Calculated properties

Task: estimate the PW91 result for Cs4BiTaH12 (P-3m1).
Answer: volume per atom 20 Å^3/atom

Q: What does HSE06@PBE give for YLuSi2O7 (C2) (+1.5% uniaxial strain along [010])?
A: The computed E_gap is 6.7 eV.

Q: What does GFN1-xTB (tight binding) give for BiTe₃ (R3m)?
A: The volume per atom is 28 Å^3/atom.

Q: What does PBEsol+U give for wurtzite CdO (P63mc) (remark: without LO-TO splitting)?
A: The highest-frequency Γ mode without LO–TO splitting is 435 cm^-1.
Experiment gives CdO (rocksalt, Fm-3m) a highest zone-centre phonon of 262 cm⁻¹ (infrared measurements).

Task: estimate the GFN1-xTB (tight binding) result for paraguanajuatite (bismuth selenide).
Answer: Voigt–Reuss–Hill shear modulus 17.04 GPa, Young's modulus E in the Hill approximation 45.32 GPa, elastic constant C11 83.11 GPa, elastic constant C12 33.55 GPa, elastic constant C13 32.60 GPa and elastic constant C33 50.03 GPa
Measurements on Bi2Se3 (R-3m) find a Young's modulus of 70 GPa (film, on c-plane sapphire, approximate, Berkovich nanoindentation).

Q: What does PBEsol give for BAl3C3 (P63/mmc)?
A: The calculated density is 3.051 g/cm^3, the average distance from each atom to its closest neighbor is 1.977 Å, the a-axis length is 3.225 Å, the c-axis lattice parameter is 15.44 Å and the average B-site bond length (6 nearest neighbors) is 2.172 Å.
In the lab, BAl3C3 (phase not stated) shows a density of 2.58 g/cm³ (ceramic).

Task: estimate the CHGNet 0.3.0 (machine-learned potential) result for Nb₅MoN₆ (P6̄m2) (ε_biax = -3% in the (0001) plane).
Answer: strain energy per atom 17.57 meV per atom and average in-plane stress (tensile positive) -9.563 GPa

Task: estimate the mBJ result for manganese titanate-I (remark: not the ground state).
Answer: magnetic moment per atom 1.0 μ_B/atom

Q: What does PBEsol give for InBNSb (Pmm2)?
A: The volume per atom is 18 Å^3/atom.

Task: estimate the PBE result for ordered Si₀.₅Sn₀.₅ (P3̄m1).
Answer: volume per atom 28 Å^3/atom

Q: What does r2SCAN give for InNi3 (I4/mmm) (remark: doubtful)?
A: The density of states within about 0.2 eV of the Fermi energy is 1.050 states/eV per atom.

Q: What does PBEsol give for Ag₂InN₂I (I4̄m2) (ε_biax = +1.5% in the (001) plane)?
A: The density of states within about 0.2 eV of the Fermi energy is 0.349 states/eV per atom, the strain energy per atom is 5.286 meV per atom and the average in-plane stress (tensile positive) is 3.228 GPa.

Q: What does r2SCAN give for ordered Ga₁.₅Al₀.₅BN₃ (Cm)?
A: The volume per atom is 9 Å^3/atom.

Task: estimate the LDA result for Pt2AuCuAl12 (P3m1) (at 20 GPa).
Answer: computed E_gap 0.0 eV

Q: What does r²SCAN+rVV10 give for niobium pentoxide (Nb₂O₅) (Pmmn) (remark: doubtful: it includes the strain energy of another functional's geometry)?
A: The total energy with respect to the Pbam structure is -107.5 meV per atom.

Task: estimate the LDA result for LiAgS (F-43m) (remark: without LO-TO splitting).
Answer: highest-frequency Γ mode without LO–TO splitting 282 cm^-1